DFT results

Within revTPSS, a neutral Mo vacancy in TaMoN2 [Pmm2] (32-atom cell) is found to have a density of states N(E) averaged over approximately EF ± 0.4 eV of 0.261 states/eV per atom.

Silicon on the gallium site (SiGa) (next to 1 N) in Ga2NP [P3m1, no. 156] (25% Si) was studied in LDA+SOC (remark: doubtful), where its density of states N(E) averaged over approximately EF ± 0.4 eV equals 0.193 states/eV per atom.

Tin on the indium site (SnIn) in hafnium indium carbide MAX phase [P6_3/mmc, no. 194] (under +1.5% of biaxial strain in the (0001) plane (on the ordered crystal's own axes), 25% Sn) was studied in PW91, where its density of states N(E) averaged over approximately EF ± 0.4 eV equals 0.283 states/eV per atom.

Within GGA-PBE, Hf2ZrCN2 [C2, no. 5] is found to have a density of states N(E) averaged over approximately EF ± 0.4 eV of 0.259 states/eV per atom and an excess enthalpy over a mechanical mixture of Immm ZrHf2N3 and Immm ZrHf2C3 of -54.63 meV per atom.

Within GGA-PBE, oxygen on the phosphorus site (OP) in Ca2P [R-3m, no. 166] (under -1% of biaxial strain in the (0001) plane, 8.33% O) is found to have a density of states N(E) averaged over approximately EF ± 0.4 eV of 0.496 states/eV per atom.

Pt3TeSe5 [Cm, no. 8] was studied in PBE+D3(BJ), where its density of states N(E) averaged over approximately EF ± 0.4 eV equals 0.294 states/eV per atom.

ordered Zr0.5Ti0.5Si2 [Amm2, no. 38] was studied in GGA-PBE, where its density of states N(E) averaged over approximately EF ± 0.4 eV equals 0.280 states/eV per atom.

TiCoGe [P31m] was studied in GGA-PBEsol, where its density of states N(E) averaged over approximately EF ± 0.4 eV equals 0.785 states/eV per atom, its near-EF spin polarization equals 2.29 % and its largest on-site spin moment equals 0.115 μ_B.

PbAl3 [Pm-3m, no. 221] was studied in LAK (remark: doubtful), where its density of states N(E) averaged over approximately EF ± 0.4 eV equals 0.463 states/eV per atom.

Within GGA-PBE, ruthenium on the iridium site (RuIr) in C15 Ir2Sr (6.25% Ru) (remark: doubtful: the average over energy may be far from the value at the Fermi level itself, and can even change the other way) is found to have a density of states N(E) averaged over approximately EF ± 0.4 eV of 0.971 states/eV per atom.

In6Au4Rb [P-6m2, no. 187] was studied in WC, where its density of states N(E) averaged over approximately EF ± 0.4 eV equals 0.342 states/eV per atom.

A neutral Sn vacancy in SnGe6Si [P3m1] (32-atom cell) was studied in DFT-LDA, where its density of states N(E) averaged over approximately EF ± 0.4 eV equals 0.196 states/eV per atom.

Within GGA-PBE, NbTiCN [R3m, no. 160] is found to have a density of states N(E) averaged over approximately EF ± 0.4 eV of 0.343 states/eV per atom.

N substituting for O in CuO [P42/mmc] (6.25% N) was studied in GGA-PBE, where its density of states N(E) averaged over approximately EF ± 0.4 eV equals 0.552 states/eV per atom.

NiPdCoFe [Pmmm, no. 47] was studied in DFT-LDA, where its density of states N(E) averaged over approximately EF ± 0.4 eV equals 0.928 states/eV per atom, its near-EF spin polarization equals -44.67 % and its largest on-site spin moment equals 2.783 μ_B.

HfZr2N3 [Pmmn] was studied in GGA-PBE, where its density of states N(E) averaged over approximately EF ± 0.4 eV equals 0.321 states/eV per atom.

Within GGA-PBE, FeB-type titanium monosilicide is found to have a density of states N(E) averaged over approximately EF ± 0.4 eV of 0.424 states/eV per atom.

Within GGA-PBEsol, Pt substituting for Ni in Nb4NiSi [P4/mcc] (1 in 4) is found to have a density of states N(E) averaged over approximately EF ± 0.4 eV of 0.860 states/eV per atom.

Within r2SCAN meta-GGA, Ga6AsP2Sb3 [P31m, no. 157] is found to have a density of states N(E) averaged over approximately EF ± 0.4 eV of 0.042 states/eV per atom.

Within GGA-PBE, the (11-20) face of NiAs-type zirconium monotelluride (5.6 Å film) is found to have a density of states N(E) averaged over approximately EF ± 0.4 eV of 0.739 states/eV per atom.

A neutral vacancy on the iodine sublattice (VI) in a sheet of YCI (24-atom cell) was studied in DFT-LDA, where its density of states N(E) averaged over approximately EF ± 0.4 eV equals 0.283 states/eV per atom.

Within PBE+D4, aluminum on the silicon site (AlSi) in FeB-type lanthanum monosilicide [Pnma, no. 62] (1 in 16) is found to have a density of states N(E) averaged over approximately EF ± 0.4 eV of 0.773 states/eV per atom.

Within GGA-PBE, phosphorus on the carbon site (PC) in anti-CdI2-type tantalum hemicarbide (1 in 9) is found to have a density of states N(E) averaged over approximately EF ± 0.4 eV of 0.320 states/eV per atom.

Within GGA-PBEsol, a neutral vacancy on the titanium sublattice (VTi) (site 3 of 4) in Ti6CN5 [P2/m, no. 10] (24-atom cell) is found to have a density of states N(E) averaged over approximately EF ± 0.4 eV of 0.305 states/eV per atom.

Within GGA-PBEsol, FeMoB [P-62m, no. 189] is found to have a density of states N(E) averaged over approximately EF ± 0.4 eV of 0.637 states/eV per atom, a near-EF spin polarization of 10.39 % and a largest on-site spin moment of 1.124 μ_B.

Within GGA-PBEsol, a neutral vacancy on the cobalt sublattice (VCo) (site 2 of 2) in Co6MoTa [P-6m2, no. 187] (24-atom cell) is found to have a density of states N(E) averaged over approximately EF ± 0.4 eV of 1.001 states/eV per atom.

Within GGA-PBEsol, Zr substituting for Sc in Sc4Ir7Si6 [Im-3m] (1 in 8) is found to have a density of states N(E) averaged over approximately EF ± 0.4 eV of 0.425 states/eV per atom.

Within GGA-PBE, La5Sb3 [P6_3/mcm, no. 193] (remark: doubtful) is found to have a density of states N(E) averaged over approximately EF ± 0.4 eV of 0.963 states/eV per atom.

Within GGA-PBE, aluminum on the silicon site (AlSi) (site 5 of 5) in Si7C [Amm2, no. 38] (1 in 28) is found to have a density of states N(E) averaged over approximately EF ± 0.4 eV of 0.137 states/eV per atom.

Within r2SCAN meta-GGA, MnInO3 [P6_3/mmc, no. 194] (remark: not the ground state) is found to have a density of states N(E) averaged over approximately EF ± 0.4 eV of 0.102 states/eV per atom, a near-EF spin polarization of 95.10 % and a largest on-site spin moment of 3.723 μ_B. Experiment gives MnInO3 (P63cm) an ordered moment of 3.25 μB (for Mn, at 1.5 K, by neutron diffraction, on a powder).

Within r2SCAN meta-GGA, orthorhombic palladium monosilicide is found to have a density of states N(E) averaged over approximately EF ± 0.4 eV of 0.267 states/eV per atom.

ordered Zr0.5Ti0.5N [R-3m, no. 166] was studied in DFT-LDA, where its density of states N(E) averaged over approximately EF ± 0.4 eV equals 0.359 states/eV per atom.